We ran HSE06 on CCuNb2S2 (P3m1, No. 156) and found that its cell volume per atom is 15 Å³ per atom.

When the scandium indium lead chloride ScInPbCl6 (P312, No. 149) is calculated with PBEsol, the cell volume per atom is 31 Å³ per atom.

When the chromium nitride CrN (I4/mmm, No. 139) is calculated with GAM, the cell volume per atom is 9 Å³ per atom. As measured, CrN (Fm-3m) has a volume of 8.92 Å³/atom (diffraction).

We ran N12 on NSiY3 (Pm-3m, No. 221) and found that its cell volume per atom is 20 Å³ per atom.

We ran PET-OMat-S (machine-learned potential) on intermetallic LiNbCoAl (F-43m, No. 216) (-1.6% [110] uniaxial strain) and found that its cell volume per atom is 13 Å³ per atom.

We ran r2SCAN on Ga4AlN2As3 (R3m) (-1% uniaxial strain along [1-100]) and found that its cell volume per atom is 18 Å³ per atom.

We ran EAM (force field) on TiCo3 (Fm-3m) and found that its cell volume per atom is 13 Å³ per atom. As measured, TiCo3 (Pm-3m) has a volume of 11.80 Å³/atom (diffraction).

When intermetallic MgPd3 (Pmmn, No. 59) (at 12 gigapascals) is calculated with r2SCAN, the cell volume per atom is 14 Å³ per atom.

When intermetallic Au2GaPb2 (Cmc21, No. 36) is calculated with r2SCAN, the cell volume per atom is 26 Å³ per atom.

We ran r2SCAN+rVV10 on Cl6GeIn2 (P-3m1, No. 164) and found that its cell volume per atom is 25 Å³ per atom.

When C6H11NO5 (P1) (at 2 GPa) is calculated with rVV10, the cell volume per atom is 8 Å³ per atom. In experiments on C6H11NO5 (P1) at ambient pressure, the volume is 8.15 Å³/atom (150 K, diffraction).

When Hf2AuAl (I4/mmm) is calculated with LDA, the cell volume per atom is 18 Å³ per atom.

When the silver cadmium aluminum selenide AgCd2AlSe4 (Cm, No. 8) (+1.5% [100] uniaxial strain) is calculated with PBEsol, the cell volume per atom is 26 Å³ per atom.

When Hf4N5 (C2/m) is calculated with HSE06, the cell volume per atom is 13 Å³ per atom.

When the platinum nickel silicide PtNi2Si4 (R-3m, No. 166) is calculated with vdW-DF-cx, the cell volume per atom is 14 Å³ per atom.

We ran PET-OMat-S (machine-learned potential) on HgZn6S7 (R3m) and found that its cell volume per atom is 21 Å³ per atom.

When Ta3SBr7 (Cm) (+1.5% uniaxial strain along [010]) is calculated with r2SCAN+D3(BJ), the cell volume per atom is 25 Å³ per atom.

We ran HSE06 on intermetallic Ir3Fe3Cu2 (Cmmm, No. 65) (-3.6% isotropic strain within the (001) plane) (remark: doubtful) and found that its cell volume per atom is 13 Å³ per atom.

When intermetallic TiCo2Al5 (I4/mmm, No. 139) is calculated with vdW-DF-C09, the cell volume per atom is 14 Å³ per atom.

We ran r2SCAN on intermetallic CoPd2 (Immm, No. 71) (+0.75% isotropic strain within the (001) plane) and found that its cell volume per atom is 14 Å³ per atom.

When AsB4Ga2N5 (P3m1, No. 156) is calculated with rVV10, the cell volume per atom is 11 Å³ per atom.

When Al2S2Se3 (Cm, No. 8) (-2% [010] uniaxial strain) is calculated with PET-OMAD-S+D3(BJ) (machine-learned potential), the cell volume per atom is 20 Å³ per atom.

When β-O7Si2Y2 (C2/m, No. 12) is calculated with r2SCAN, the cell volume per atom is 13 Å³ per atom. In experiments on it, the volume is 12.92 Å³/atom (280 K, diffraction).

We ran PBEsol on intermetallic CoCu7 (P-6m2, No. 187) and found that its cell volume per atom is 11 Å³ per atom.

We ran LDA on SrPd2CdAl (I-4m2) and found that its cell volume per atom is 20 Å³ per atom.

When intermetallic BaLi4Bi2 (R-3m, No. 166) is calculated with HSE06, the cell volume per atom is 26 Å³ per atom.

When As2Bi4Se3 (P-3m1, No. 164) is calculated with HSE06+D3, the cell volume per atom is 28 Å³ per atom.

We ran r2SCAN on Lu4Sn3GeO14 (R-3m) and found that its cell volume per atom is 12 Å³ per atom.

We ran PBEsol on Y2Fe2In (Cmmm) and found that its cell volume per atom is 20 Å³ per atom.

When intermetallic Ba4Cu2Au (P1, No. 1) (ordered, space group P1) is calculated with PBEsol, the cell volume per atom is 37 Å³ per atom.

We ran r2SCAN on Cd5Mg2STe6 (Cm, No. 8) and found that its cell volume per atom is 33 Å³ per atom.

When AlAsIn4Sb4 (R3m, No. 160) is calculated with PBEsol, the cell volume per atom is 32 Å³ per atom.